r2SCAN run on WSe₃ in P4/nmm, no. 129 finished: density = 4.992 g/cm^3, ⟨dNN⟩ = 2.343 Å, a = 6.671 Å, cell length c = 6.291 Å, closest interatomic contact involving tungsten = 2.248 Å
HSE06@PBE run on K₂Zn₃P₂Br₂ in Ima2, no. 46, under +1.5% shear between [001] and [100] finished: calculated minimum direct energy gap = 3.051 eV
Stillinger-Weber (force field) run on ordered HgSe₀.₈Te₀.₂ in I4̄m2, no. 119 finished: atomic volume = 29.2 A^3/atom
PBE0@PBE run on LiInO₂ in P6₃/mmc, no. 194, pressure: 4 GPa finished: calculated band gap = 4.06 eV; vs expt.: LiInO2 (tetragonal, I41/amd) at ambient pressure: band gap = 4.0 eV (powder, UV-vis diffuse reflectance)
PBEsol run on RhCu₂Al₃ in Fmm2, no. 42, pressure: 10 GPa finished: calculated band gap = 0.00 eV
PBEsol run on Al₃AsSb₂ in P3m1, no. 156 finished: C33 = 121.4 GPa, C44 = 24.52 GPa
PBEsol run on Mg₃CTe in Pm3̄m, no. 221 finished: a = 4.460 Å, density = 3.979 g/cm^3, ⟨dNN⟩ = 2.415 Å, d_min(Mg–first shell) = 2.230 Å, maximum distance from Mg to its first-shell neighbors = 2.230 Å
r2SCAN run on MgFe2O4 in Fd-3m (remark: not the ground state) finished: maximum spin magnetic moment on a single atom = 4.147 μ_B; vs expt.: ordered moment = 2.48 μB (spinel, for Fe, Fe3+ on octahedral B site, 14 mol% Mg on A sites, neutron diffraction)
PET-OMat-S (machine-learned potential) run on HfTaNbN₃ in Imm2, no. 44, uniaxial strain ε = +2.4% along [001] finished: strain-induced change in total energy = 5.234 meV atom⁻¹, uniaxial stress (tension positive) = 6.037 GPa
PET-MAD-S 1.6 (machine-learned potential) run on Al₃P₂As in P3m1, no. 156, (101̄0)-plane biaxial strain: +1.5% finished: lowest q = 0 optical phonon frequency ν_opt (minus sign if imaginary) = 80.62 cm⁻¹
MACE-MPA-0 (machine-learned potential) run on ordered MnSe₀.₅Te₀.₅ in R3m, no. 160 (remark: not the ground state) finished: lowest q = 0 optical phonon frequency ν_opt (minus sign if imaginary) = 40.07 cm⁻¹
PBEsol run on wurtzite CdTe in P63mc, -3% biaxial strain in the (0001) plane, other dimensions held finished: hole eff. mass (directional harmonic avg.) = 0.181 m0, strain-induced change in total energy = 19.73 meV atom⁻¹, mean in-plane stress σ∥ (positive = tensile) = -3.278 GPa; vs expt.: unstrained CdTe (F-43m): hole mass = 0.72 m_e
LDA run on Sn2Ge2SSe3 in R-3m, +0.8% biaxial strain in the (0001) plane finished: atomic volume = 22.8 A^3/atom
HSE06 run on Zr₂TiSiO₈ in I4̄m2, no. 119 finished: calculated band gap = 5.23 eV
PBEsol run on BaSb₂ in P2₁/m, no. 11, uniaxial strain ε = -1.5% along [010] (remark: doubtful) finished: near-Fermi-level density of states (DOS, window half-width ≈ 0.2 eV) = 0.138 states/eV per atom
r2SCAN run on CsRb₂NiF₆ in R3̄, no. 148 finished: net magnetic moment μ = 0.10 μB/atom